{"formula": "elpasolite K2NaScF6", "sg": "Fm-3m", "xc": "HSE06", "calculated band gap [eV]": 9.29}
{"formula": "In3GaBr4", "sg": "Pmm2", "xc": "HSE06", "calculated band gap [eV]": 1.12}
{"formula": "ErNiAl4", "sg": "Cmcm", "xc": "r²SCAN", "remark": "4f levels left out", "calculated band gap [eV]": 0.00}
{"formula": "gadolinium fluorosulfide", "sg": "P4/nmm", "xc": "r2SCAN+rVV10", "calculated band gap [eV]": 1.38, "lab value": "band gap = 2.53 eV (optical absorption edge)"}
{"formula": "BeSiSe3", "sg": "P4_2/mnm", "xc": "HSE06", "calculated band gap [eV]": 2.58}
{"formula": "SiBr3F", "sg": "Pnma", "xc": "r2SCAN+D4", "calculated band gap [eV]": 5.07}
{"formula": "CuScTe2", "sg": "C2/m", "xc": "HSE06", "calculated band gap [eV]": 0.82}
{"formula": "Tl2SnTe2", "sg": "Cm", "xc": "HSE06", "calculated band gap [eV]": 0.73}
{"formula": "ytterbium(II) bromide", "sg": "Pnma", "xc": "DD-r2SCANH with spin-orbit coupling", "calculated band gap [eV]": 3.33}
{"formula": "BeSiO3", "sg": "C222_1", "xc": "HSE06", "calculated band gap [eV]": 7.83}
{"formula": "NaFe4Al8", "sg": "I4/mmm", "xc": "r²SCAN", "calculated band gap [eV]": 0.00}
{"formula": "Tl3ScF6", "sg": "Fm-3m", "xc": "r2SCAN0", "calculated band gap [eV]": 4.96}
{"formula": "Ti2MnGa", "sg": "P4/mmm", "xc": "r²SCAN", "calculated band gap [eV]": 0.00}
{"formula": "gadolinium oxyhydroxide", "sg": "Pmn2_1", "xc": "r2SCAN+rVV10", "calculated band gap [eV]": 4.29}
{"formula": "NaFePd2O6", "sg": "P2_1/m", "xc": "r2SCAN+U", "calculated band gap [eV]": 0.73}
{"formula": "Rb2AgVSe4", "sg": "Fddd", "xc": "HSE06", "calculated band gap [eV]": 1.97}
{"formula": "potassium germanium iodide", "sg": "P2_1/m", "xc": "HSE06", "calculated band gap [eV]": 2.69}
{"formula": "CsK2Bi", "sg": "Fm-3m", "case": "start: HSE06", "xc": "GW (G0W0@HSE06)", "calculated band gap [eV]": 1.57}
{"formula": "HoRuGe", "sg": "Pnma", "xc": "PBE", "remark": "4f levels left out", "calculated band gap [eV]": 0.00}
{"formula": "KTa2O4F3", "sg": "I4/mmm", "xc": "HSE06", "calculated band gap [eV]": 3.56}
{"formula": "InSnI3", "sg": "Cmcm", "xc": "r²SCAN", "calculated band gap [eV]": 1.81}
{"formula": "AcSbTe", "sg": "Pnma", "xc": "HSE06", "calculated band gap [eV]": 0.00}
{"formula": "silver orthovanadate", "sg": "I-42d", "xc": "HSE06", "calculated band gap [eV]": 2.05}
{"formula": "Ti5Se3S3Cl8", "sg": "P3", "xc": "HSE06", "calculated band gap [eV]": 0.51}